1. rhombohedral BaMg₂NiH₈ (R-3m): r²SCAN+rVV10 formation energy per atom -0.3 eV atom⁻¹
2. cubic ThNiGe (F-43m): r2SCAN formation energy per atom -0.8 eV atom⁻¹
3. hexagonal Ti₂Ga (P6₃/mmc): r²SCAN+rVV10 formation energy per atom -0.5 eV atom⁻¹ [experimental value: formation enthalpy = -117 kJ/mol (powder, 298 K, direct synthesis calorimetry)]
4. orthorhombic Cu₂ThTe₃ (Cmcm): r²SCAN+rVV10 formation energy per atom -0.6 eV atom⁻¹
5. rhombohedral Li₃B₂ (R-3m): r²SCAN+rVV10 formation energy per atom -0.1 eV atom⁻¹
6. orthorhombic Zn(OH)Br (Pna2₁): r²SCAN+rVV10 formation energy per atom -1.2 eV atom⁻¹
7. tetragonal Hf₂TcH (I-4m2): PBEsol formation energy per atom -0.5 eV atom⁻¹
8. orthorhombic Li₇PbSi₂ (Cmmm): PBEsol formation energy per atom -0.3 eV atom⁻¹
9. SrPtGa (Pnma): r2SCAN formation energy per atom -0.9 eV atom⁻¹
10. tetragonal BaB₂S₄ (P4/nbm): r2SCAN formation energy per atom -1.1 eV atom⁻¹
11. trigonal Sr₂Ca₄N₃Cl₃ (P-3m1): r2SCAN formation energy per atom -1.8 eV atom⁻¹
12. orthorhombic Cr₂SeSCl₂ (Pmm2): r²SCAN+rVV10 formation energy per atom -1.2 eV atom⁻¹
13. chalcopyrite ZnSnP2 (I-42d): r²SCAN+rVV10 formation energy per atom -0.3 eV atom⁻¹ [experimental value: formation enthalpy = -86.6 kJ/mol]
14. tetragonal Ta₃Ge (I-4): r²SCAN+rVV10 formation energy per atom -0.3 eV atom⁻¹
15. BaCaZr2O6 (P42mc): r2SCAN formation energy per atom -3.6 eV atom⁻¹
16. monoclinic AgAuH₂S₂ (P2/c): r²SCAN+D4 formation energy per atom -0.1 eV atom⁻¹